Simulation summary

| compound | space group | system | theory | remark | result | expt. |
|---|---|---|---|---|---|---|
| ordered W₀.₆Mo₀.₄ | C2/m | -2% (010) biaxial strain | GGA-PBE | - | lattice constant a 12.84 Å; lattice constant b 4.568 Å; lattice constant c 2.697 Å; density 15.76 g/cm³; mean distance to the nearest neighbour 2.695 Å; shortest distance from Mo to its first shell of neighbours 2.692 Å | - |
| CoPtCu₆ | P6̄m2 | - | PET-OMat-S (machine-learned potential) | without LO-TO splitting | highest zone-center phonon frequency 238 cm⁻¹ | - |
| hcp aluminium | P6₃/mmc | - | SevenNet-0 (machine-learned potential) | - | shear modulus (Hill average) 22.00 GPa; Young's modulus (Hill average) 60.28 GPa; elastic constant C11 112.4 GPa; elastic constant C12 64.76 GPa; elastic constant C13 62.29 GPa; elastic constant C33 94.77 GPa | Al (Fm-3m): shear modulus = 27 GPa (99.5% pure); Al (fcc, Fm-3m): Young's modulus = 70 GPa |
| ScGa₂AlN₄ | P3m1 | +3.6% (0001) biaxial strain | r²SCAN | - | mean electron effective mass 0.22 electron masses | - |
| Sn2Ge3Pb7 | P3m1 | - | r²SCAN | - | formation energy 0.2 eV per atom | - |
| Pt2GaAl2 | P3m1 | - | GGA-PBEsol | - | volume 16 Å³ per atom | - |
| Ta₂VCN₂ | Amm2 | - | PET-OMat-S (machine-learned potential) | - | formation energy -0.8 eV per atom | - |
| GeSi2O6 | C222 | +1% uniaxial strain along [100], other dimensions held | MACE-MPA-0 (machine-learned potential) | - | energy relative to the unstrained cell 0.887 meV/atom; uniaxial stress, positive in tension 1.911 GPa | - |
| BaTi₂SnS₆ | P4/mmm | 2 GPa | GGA-PBEsol | doubtful | density of states within about 0.2 eV of the Fermi level 0.259 states/eV per atom | - |
| AuCuNiSn | Pmm2 | - | GGA-PBEsol | - | density of states within about 0.2 eV of the Fermi level 0.424 states/eV per atom | - |
| MoWS₂Se₂ | P6̄m2 | +1.5% (0001) biaxial strain | GW (G0W0 from PBE) | doubtful | calculated band gap 1.0 eV | MoWS2Se2 (alloy, P63/mmc): optical gap = 1.74 eV (nanostructure, UV-Vis absorbance) |
| Zn2Hg2Se3Te | Pm | +1.2% uniaxial strain along [100] | DFT-LDA | - | volume 27 Å³ per atom | - |
| BaTiO3 | Amm2 | +1.2% biaxial strain in the (001) plane | DFT-LDA | - | calculated band gap 2.1 eV | unstrained BaTiO3 (tetragonal, P4mm): band gap = 3.2 eV |
| BaPb2As2O8 | P1 | +1% biaxial strain in the (010) plane | GGA-PBEsol | - | calculated band gap 3.2 eV | - |
| InGa₃Al₂N₆ | Cm | +2% (001) biaxial strain | PET-OMAD-S (machine-learned potential) | - | energy relative to the unstrained cell 10.59 meV/atom; mean in-plane stress, positive in tension 7.054 GPa | - |
| magnesium germanium nitride | P3m1 | -0.8% [0001] uniaxial strain | HSE | doubtful: it includes the strain energy of another functional's geometry | energy relative to the unstrained cell -1.197 meV/atom | - |
| BaPbTiSnO6 | F-43m | +2.4% uniaxial strain along [001], other dimensions held | DFT-LDA | - | energy relative to the unstrained cell 6.296 meV/atom; uniaxial stress, positive in tension 6.810 GPa | - |
| PtNiSn₂ | P3̄m1 | - | PET-OMat-S (machine-learned potential) | - | bulk modulus 116 GPa | - |
| TbAg2Ga | Fm-3m | - | GGA-PBEsol | - | volume 19 Å³ per atom | - |
| TiVO₄ | I4̄m2 | - | DFT-LDA | doubtful: it includes the strain energy of another functional's geometry | energy relative to the Cm structure 8.83 meV/atom | - |
| KMn7O12 | Im-3 | - | PBE+U | - | net magnetic moment 1.3 μB per atom | - |
| ruthenium tetraoxide | C2/c | -0.75% (100) biaxial strain | DFT-LDA | - | mean electron effective mass 2.47 electron masses | - |
| 2H-CuAlO2 | P63/mmc | -2.4% biaxial strain in the (0001) plane | r²SCAN | - | calculated smallest direct gap 2.742 eV | - |
| Na₄AuCuP₂ | C2/m | +3% (100) biaxial strain | SevenNet-0 (machine-learned potential) | - | volume 22 Å³ per atom | - |
| HfSTe | - | free-standing 2D crystal, in-plane strain: +0.75%, biaxial | HSE06@PBE | doubtful | ionization potential 5.6 eV | - |
| Ba2RuNbO6 | P4/mmm | at 7.5 GPa | r²SCAN+rVV10 | - | calculated band gap 0.0 eV | - |
| AgCuAl₂ | P2/m | -1.2% (001) biaxial strain | GGA-PBE | - | volume 15 Å³ per atom | - |
| cubic perovskite barium zirconium oxide | - | -1% [111] uniaxial strain | PW91 | - | calculated smallest direct gap 3.319 eV | unstrained BaZrO3 (cubic perovskite, Pm-3m): smallest direct gap = 5.3 eV (Γ-Γ) |
| indium metal | Pm3̄m | - | r²SCAN+D4 | - | density of states within about 0.2 eV of the Fermi level 0.515 states/eV per atom; mean Fermi velocity 13.85 10⁵ m/s; elastic constant C11 89.82 GPa; elastic constant C12 14.29 GPa; elastic constant C44 -5.57 GPa | - |
| stephanite (Ag₅SbS₄) | - | - | GGA-PBEsol | - | formation energy -0.1 eV per atom | - |
| Ta₃Nb₂VN₆ | P3 | +1.2% (0001) biaxial strain | GGA-PBE | - | volume 11 Å³ per atom | - |
| Sn₂CGe | P4̄m2 | 1.5 GPa | PET-OMAD-S (machine-learned potential) | - | lowest optical phonon at the zone centre (negative if imaginary) 78.26 cm⁻¹ | - |